Relaxed structures from a DFT study of InGaZnO4 (R3m) with Re on 11.1% of the Zn sites (1.4×10²¹ cm⁻³); crystal with Ga and Zn in separate layers, periodic array of neutral dopants, at the undoped r2SCAN lattice

They can include metastable forms, forms that only their symmetry keeps from distorting, and reference structures, such as a clean host or a free molecule. Many lattices were held, and may come from another functional.

A doped cell (9 Ga, 9 In, 36 O, 1 Re and 8 Zn atoms, net moment 0.1 μB), relaxed in r2SCAN on the undoped crystal's lattice:
63
Lattice="-4.966 8.6013 0 9.932 0 0 4.966 -0.9557 -8.5883" pbc="T T T"
Re 4.966 4.793 -8.44
O 3.305 3.808 -8.052
O 6.627 3.808 -8.052
O 4.966 6.721 -8.057
O 4.966 0.958 -8.042
O 8.28 0.96 -8.035
O 11.584 0.96 -8.035
O 9.932 3.81 -8.039
O 1.658 6.695 -8.037
O 8.273 6.695 -8.037
O 4.966 4.785 -6.283
Ga 4.966 0.955 -6.063
Ga 8.278 0.958 -6.056
Ga 11.586 0.958 -6.056
O 3.309 1.913 -6.1
O 6.623 1.913 -6.1
O 9.932 1.912 -6.082
Ga 9.932 3.82 -6.056
O 1.656 4.776 -6.116
O 8.276 4.776 -6.116
Ga 1.654 6.693 -6.058
Ga 8.278 6.693 -6.058
O 0 7.647 -6.086
O 3.313 7.648 -6.099
O 6.619 7.648 -6.099
Ga 3.284 3.807 -6.001
Ga 6.648 3.807 -6.001
Ga 4.966 6.727 -5.998
O 1.66 0.954 -4.111
O 4.966 0.965 -4.117
O 8.272 0.954 -4.111
O 0 3.836 -4.11
O 3.343 3.847 -4.097
O 6.589 3.847 -4.097
O -1.661 6.683 -4.112
O 1.661 6.683 -4.112
O 4.966 6.652 -4.093
In 0 7.651 -3.054
In 3.314 1.909 -3.038
In 6.618 1.909 -3.038
In 9.932 1.911 -3.049
In 1.656 4.783 -3.026
In 8.276 4.783 -3.026
In 3.307 7.647 -3.029
In 6.625 7.647 -3.029
In 4.966 4.779 -2.95
O 3.315 0 -1.984
O 6.617 0 -1.984
O 9.932 -0.002 -1.983
O 1.658 2.869 -1.989
O 4.966 2.853 -1.968
O 8.274 2.869 -1.989
O 0 5.745 -1.964
O 3.298 5.743 -1.957
O 6.633 5.743 -1.957
Zn 3.264 0.04 -0.035
Zn 6.668 0.04 -0.035
Zn 9.932 0 -0.016
Zn 1.662 2.809 -0.036
Zn 8.27 2.809 -0.036
Zn 4.966 2.86 -0.008
Zn 3.357 5.756 -0.005
Zn 6.575 5.756 -0.005

A doped cell (9 Ga, 9 In, 36 O, 1 Re and 8 Zn atoms, net moment 4 μB), relaxed in r2SCAN on the undoped crystal's lattice:
63
Lattice="-4.966 8.6013 0 9.932 0 0 4.966 -0.9557 -8.5883" pbc="T T T"
Re 4.966 4.976 -8.487
O 4.966 0.92 -8.037
O 8.275 0.964 -8.022
O 11.589 0.964 -8.022
O 3.284 3.709 -8.038
O 6.648 3.709 -8.038
O 9.932 3.822 -8.039
O 1.656 6.68 -8.022
O 8.276 6.68 -8.022
O 4.966 6.928 -8.03
O 4.966 4.864 -6.349
Ga 4.966 0.937 -6.064
Ga 8.273 0.965 -6.056
Ga 11.59 0.965 -6.056
O 9.932 1.919 -6.066
Ga 3.289 3.792 -6.052
Ga 6.643 3.792 -6.052
Ga 9.932 3.824 -6.065
O 1.663 4.769 -6.092
O 8.269 4.769 -6.092
Ga 1.652 6.681 -6.05
Ga 8.28 6.681 -6.05
O 0 7.63 -6.061
O 3.32 1.895 -6.047
O 6.612 1.895 -6.047
Ga 4.966 6.79 -5.983
O 3.292 7.656 -6.044
O 6.64 7.656 -6.044
O 1.651 0.958 -4.105
O 4.966 0.955 -4.112
O 8.281 0.958 -4.105
O 0 3.861 -4.097
O 3.372 3.857 -4.137
O 6.56 3.857 -4.137
O -1.643 6.669 -4.09
O 1.643 6.669 -4.09
O 4.966 6.656 -4.086
In 3.318 1.915 -3.064
In 6.614 1.915 -3.064
In 0 7.666 -3.057
In 9.932 1.911 -3.05
In 1.676 4.773 -3.048
In 8.256 4.773 -3.048
In 3.306 7.648 -3.028
In 6.626 7.648 -3.028
In 4.966 4.779 -2.948
O 3.311 0.007 -1.994
O 6.621 0.007 -1.994
O 9.932 -0.005 -1.978
O 1.664 2.872 -2.007
O 4.966 2.851 -1.972
O 8.268 2.872 -2.007
O 3.294 5.735 -1.962
O 6.638 5.735 -1.962
O 0 5.756 -1.897
Zn 3.227 0.053 -0.049
Zn 6.705 0.053 -0.049
Zn 1.65 2.788 -0.05
Zn 8.282 2.788 -0.05
Zn 4.966 2.864 -0.004
Zn -3.306 5.726 0
Zn 3.306 5.726 0
Zn 4.966 8.568 -0.013

A doped cell (9 Ga, 9 In, 36 O, 1 Re and 8 Zn atoms, net moment 4 μB), relaxed in r2SCAN on the undoped crystal's lattice:
63
Lattice="-4.966 8.6013 0 9.932 0 0 4.966 -0.9557 -8.5883" pbc="T T T"
Zn 8.28 4.785 -8.581
Re 4.717 4.923 -8.475
O 3.246 3.613 -8.058
O 4.982 0.925 -8.035
O 8.283 0.954 -8.032
O 11.59 0.954 -8.016
O 6.642 3.805 -8.023
O 9.928 3.818 -8.038
O 1.67 6.683 -8.022
O 8.314 6.69 -8.017
O 5.112 6.855 -8.045
O 4.865 4.834 -6.341
Ga 4.976 0.938 -6.063
Ga 8.282 0.96 -6.069
O 6.621 1.905 -6.073
O 9.941 1.917 -6.067
Ga 6.628 3.812 -6.079
Ga 9.929 3.822 -6.063
O 1.665 4.757 -6.117
O 8.277 4.778 -6.062
Ga 1.671 6.674 -6.051
O 0.025 7.634 -6.05
O 3.326 7.64 -6.091
Ga 11.593 0.955 -6.048
O 3.321 1.88 -6.034
Ga 3.258 3.759 -5.996
Ga 8.302 6.689 -6.048
Ga 4.996 6.766 -5.998
O 6.659 7.654 -6.018
O 6.536 3.862 -4.162
O 8.283 0.945 -4.125
O 1.654 0.961 -4.091
O 4.962 0.959 -4.11
O 3.333 3.843 -4.093
O 0.01 3.859 -4.094
O 4.971 6.647 -4.096
O -1.636 6.683 -4.088
O 1.651 6.656 -4.091
In 6.611 1.914 -3.089
In 9.934 1.911 -3.054
In 8.241 4.771 -3.08
In 0.003 7.667 -3.053
In 3.312 1.911 -3.023
In 1.652 4.778 -2.995
In 3.314 7.643 -3.042
In 6.632 7.647 -3.024
In 4.952 4.777 -2.949
O 3.321 0.004 -1.973
O 6.635 0.007 -2.01
O 9.932 -0.006 -1.985
O 1.65 2.875 -1.974
O 4.977 2.852 -1.971
O 8.258 2.864 -2.035
O 3.289 5.746 -1.954
O 6.627 5.727 -1.97
O -0.065 5.765 -1.887
Zn 6.763 0.062 -0.072
Zn 8.288 2.715 -0.088
Zn 3.304 0.012 -0.015
Zn 1.66 2.854 -0.01
Zn 4.974 2.86 -0.004
Zn 6.609 5.732 -0.005
Zn -4.93 8.577 -0.021

A doped cell at another concentration (Ga4In4ReZn3O16), relaxed in r2SCAN on the undoped crystal's lattice:
{"group": "R3m", "cell": {"a": 6.621, "c": 25.765}, "sites": [["Ga", "3a", 0, 0, 0.5683], ["Ga", "9b", 0.1687, 0.3373, 0.8995], ["In", "3a", 0, 0, 0.7819], ["In", "9b", 0.1675, 0.3349, 0.1176], ["O", "3a", 0, 0, 0.0771], ["O", "3a", 0, 0, 0.4931], ["O", "3a", 0, 0, 0.6455], ["O", "3a", 0, 0, 0.9108], ["O", "9b", 0.0004, 0.5002, 0.9043], ["O", "9b", 0.0018, 0.5009, 0.0763], ["O", "9b", 0.0053, 0.5027, 0.4924], ["O", "9b", 0.1687, 0.3375, 0.979], ["Re", "3a", 0, 0, 0.9949], ["Zn", "9b", 0.1693, 0.3386, 0.3344]]}

A doped cell at another concentration (Ga4In4ReZn3O16, net moment 4.1 μB), relaxed in r2SCAN on the undoped crystal's lattice:
{"group": "R3m", "cell": {"a": 6.621, "c": 25.765}, "sites": [["Ga", "3a", 0, 0, 0.5682], ["Ga", "9b", 0.1708, 0.3416, 0.9006], ["In", "3a", 0, 0, 0.782], ["In", "9b", 0.1682, 0.3364, 0.1187], ["O", "3a", 0, 0, 0.0751], ["O", "3a", 0, 0, 0.4928], ["O", "3a", 0, 0, 0.6446], ["O", "3a", 0, 0, 0.9128], ["O", "9b", 0.0019, 0.501, 0.0772], ["O", "9b", 0.0052, 0.5026, 0.4927], ["O", "9b", 0.1675, 0.335, 0.2346], ["O", "9b", 0.1785, 0.3569, 0.9778], ["Re", "3a", 0, 0, 0.9967], ["Zn", "9b", 0.1701, 0.3402, 0.3352]]}

A doped cell at another concentration (4 Ga, 4 In, 16 O, 1 Re and 3 Zn atoms, net moment 3.9 μB), relaxed in r2SCAN on the undoped crystal's lattice:
28
Lattice="-3.3106 5.7342 0 6.6213 0 0 0 -3.8228 -8.5883" pbc="T T T"
Re 3.06 -3.674 -8.473
O 0.065 -1.944 -8.004
O 3.452 -1.757 -8.032
O -1.714 0.759 -8.034
O 1.685 0.944 -8.018
O -0.093 1.969 -6.325
O 1.681 -0.951 -6.074
Ga 1.66 0.959 -6.071
O 3.325 1.896 -6.075
Ga 0.035 -1.925 -6.044
Ga 3.34 -1.841 -5.985
O 5.008 -0.976 -6.006
Ga -1.697 0.901 -5.985
O 1.592 0.999 -4.143
O 4.965 0.96 -4.072
O 0 3.829 -4.073
O 3.308 3.83 -4.105
In 1.62 -0.939 -3.061
In 3.284 1.943 -3.061
In 4.962 -0.948 -2.997
In -0.007 1.92 -2.97
O -0.013 -0.001 -1.96
O -1.671 2.882 -2.014
O 1.654 2.887 -1.959
O 3.227 0.054 -1.899
Zn -1.494 2.776 -0.108
Zn 1.68 2.877 -0.005
Zn -3.3 5.714 -0.006
